| Crystal | Space group | System | measured | Functional | Remark | Result |
|---|---|---|---|---|---|---|
| Pb4V2O4(Se2O5)(SeO3)4 | Fdd2, no. 43 | - | - | B3LYP | - | calculated minimum direct band gap 4.09 eV |
| K2SO4 | Pnma, no. 62 | - | - | HSEsol | the highest of several in any direction | LO(Γ) frequency 1235 cm^-1 |
| wurtzite BeO | - | - | C33 494 GPa (bromellite, 298 K), C44 147.7 GPa (wurtzite, 298 K, ultrasonic), C66 167 GPa (from X-ray data) | r2SCAN | - | elastic modulus C33 502 GPa; elastic modulus C44 149 GPa; elastic modulus C66 168 GPa |
| ferroelectric LiTaO3 | R3c | on the r2SCAN structure | band gap 4.7 eV | HSE06 | - | calculated band-gap energy 5.39 eV |
| C14 HfMn2 | P63/mmc | - | a = 4.995, c = 8.213 Å (MgZn2 type, X-ray powder diffraction) | PBE0 | - | unit cell dimension a 5.407 Å; unit-cell edge length c 8.618 Å |
| Ti2GeC MAX phase | P6_3/mmc, no. 194 | - | - | optB86b-vdW | - | formation energy from the elements -0.89 eV atom⁻¹ |
| Sn2P2Se6 | P21/c | - | - | LAK | it relaxed far from the starting structure | formation energy from the elements -0.27 eV atom⁻¹ |
| ilmenite MgTiO3 | - | based on the r2SCAN crystal structure | band gap 3.7 eV (298 K) | HLE17 | - | calculated minimum direct band gap 3.70 eV |
| dolerophanite (Cu2O(SO4)) | - | - | CuS0.5O2.5 (alloy, C2/m): saturation moment per atom 0.0575 μB (along b, 1.5 K, neutron diffraction) | optB88-vdW | in its own antiferromagnetic order | magnetic moment 0.00 μ_B/atom |
| LiYbW2O8 | P2/c, no. 13 | - | - | r²SCAN+D3 | - | μ_spin(Yb) 0.94 Bohr magnetons |
| β-K2SO4-type Ba2SiO4 | - | - | volume 15.84 Å³/atom (diffraction) | LAK | - | volume 16.4 Å^3/atom |
| Pb2O3 | P21/c | - | volume 15.28 Å³/atom (diffraction) | PBE | - | volume 16.3 Å^3/atom |
| stibnite Sb2S3 | - | - | a = 11.334 Å (powder XRD, on the paper's own axes) | r2SCAN | - | unit cell dimension a 11.849 Å; unit-cell parameter b 3.847 Å; unit-cell edge length c 11.402 Å |
| perovskite KZnF3 | Pm-3m | - | a = 4.055 Å (cubic perovskite, X-ray diffraction) | PBEsol | - | unit cell dimension a 4.052 Å |
| CsCdInTe3 | C2/c, no. 15 | - | - | revPBE | - | unit cell dimension a 13.079 Å; unit-cell parameter b 13.079 Å; unit-cell edge length c 25.362 Å; angle between the a and c axes 97.41 deg |
| monoclinic Cu2SnS3 | - | - | a = 6.653, b = 11.537, c = 6.665 Å (single crystal, single-crystal X-ray diffraction, on the paper's own axes) | vdW-DF-cx | - | unit cell dimension a 6.624 Å; unit-cell parameter b 11.467 Å; unit-cell edge length c 6.653 Å; angle between the a and c axes 109.68 deg |